wurtzite ZnTe [P63mc]
functional: DD-r2SCANH
calculated energy gap: 2.40 eV
measured: ZnTe (P63mc): band gap = 2.3 eV (nanostructure, micro-photoluminescence of single nanowires at room temperature)

Ti4Ru5Sn [P4/mmm], (110) slab, 6.5 Å thick layer
functional: r²SCAN
calculated energy gap: 0.00 eV

PbClI [P4/nmm]
functional: mBEEF
calculated energy gap: 3.08 eV

Sc3O [P6_322], (11-20) slab, 11.1 Å thick layer
functional: HSE12s
calculated energy gap: 0.00 eV

La2Ag2O5 [C2/m]
functional: HSE06
calculated energy gap: 0.00 eV

BaGa [I4/mmm]
functional: HSE06
calculated energy gap: 0.00 eV

RbCaSb [P4/nmm], (100) slab, 8.0 Å thick layer
functional: HSE06
calculated energy gap: 1.28 eV

NdTe2 (neodymium ditelluride) [P4/nmm]
functional: HSE06
calculated energy gap: 0.00 eV
measured: band gap = 0.48 eV

Ga3Al2P3Sb2 [Imm2], (100) slab, 8.1 Å thick layer
functional: PBEsol
calculated energy gap: 0.89 eV

MgNi2Sb [Fm-3m], (110) slab, 10.8 Å thick layer
functional: HSE06
calculated energy gap: 0.00 eV

ZrSeTe [P2_1/m], 2D sheet, 2L
functional: optB88-vdW
calculated energy gap: 0.00 eV

Ca2CdSb2 [Pnma], (010) surface, 9.2 Å film
functional: HISS+SOC
calculated energy gap: 1.01 eV

K2TiF5 [Immm], (100) surface, 4.0 Å film
functional: HSE06
calculated energy gap: 2.43 eV

Ga5As3Sb2 [I-4m2], (100) surface, 6.2 Å film
functional: HSE06
calculated energy gap: 0.52 eV
measured: GaAs0.6Sb0.4 (alloy, F-43m): band gap = 0.95 eV (298 K, E0 transition; flash-evaporated films and bulk samples, optical measurement)

WAlO4 [Cmmm], (100) slab, 15.9 Å thick layer
functional: HSE06
calculated energy gap: 0.00 eV

LaZnGa3 [P21/m]
functional: HSE06
calculated energy gap: 0.00 eV

HfTe5 [Cm], sheet, 1 layer
functional: HSE06+D3
calculated energy gap: 0.81 eV
measured: bulk HfTe5 (Cmcm): band gap = 0.02 eV (single crystal, Arrhenius fit of resistance)

Mo2As2P [Cm]
functional: HSE06
calculated energy gap: 0.00 eV

Al4InAs2Sb3 [Cm]
functional: GW (G0W0 from HSE06)
calculated energy gap: 1.77 eV

Mg2Pb3S3Se2 [R3m]
functional: HSE06
calculated energy gap: 1.05 eV

WRh [P4/mmm], (110) slab, 7.7 Å thick layer
functional: LDA
calculated energy gap: 0.00 eV
measured: bulk WRh (phase not stated): band gap = 0 eV (a metal, no gap)

Zn2GeTe4 [I-42m], (101) slab, 16.0 Å thick layer
functional: HSE06
calculated energy gap: 1.61 eV

BaScAgSe3 [P21/m]
functional: HSE06
calculated energy gap: 1.48 eV

Fe2Pd7 [Fmmm], (010) slab, 11.3 Å thick layer
functional: HSEsol
calculated energy gap: 0.00 eV